DFT results

Formula	Symmetry	System	experimental value	Theory	Remark	Result
orthorhombic titanium orthosilicate	Cmmm, orthorhombic	+1% (010) biaxial strain	-	PBE0	-	calculated band gap 3.4 eV
fcc elemental tin	-	-	Sn (β (white), I41/amd): density = 7290 kg/m³, or 7.29 g/cm³ (293 K)	PBEsol	doubtful	theoretical density 7.409 g cm⁻³
Sc2GaN3	P3m1	-	-	AM05	-	calculated smallest valence-to-conduction band gap at the same k-point 2.474 eV
L10 iron palladium	-	ferromagnetic	FePd (alloy, Fm-3m): saturation moment per atom = 1.685 μB (magnetic induction)	vdW-DF-C09	-	net spin moment 1.6 μB/atom